Calculated properties

[HSE] ordered CdSe₀.₂₅S₀.₇₅ (Cmmm, #65): calculated electronic band gap = 0.76 eV
[BLYP] Heusler AlCo₂Ta, +0.5% biaxial strain in the (001) plane: DOS within ~0.2 eV of E_F = 0.378 states/eV per atom, mean Fermi velocity ⟨v_F⟩ = 3.071 10⁵ m/s, spin polarization ratio near the Fermi energy = 28.92 %, largest local spin magnetic moment μ_spin = 0.995 μ_B; vs expt.: unstrained AlCo2Ta (Fm-3m): ordered moment 0.75 μB (for Co)
[vdW-DF3-opt1] calcium gallium oxide (Ca₃Ga₂O₆) (I4/mmm, #139): calculated minimum vertical band gap = 2.469 eV
[GGA-PBEsol] Ir4CoAl5 (P4/mmm), -1.2% biaxial strain in the (001) plane (remark: doubtful: two programs disagree under PBEsol): largest local spin magnetic moment μ_spin = 0.000 μ_B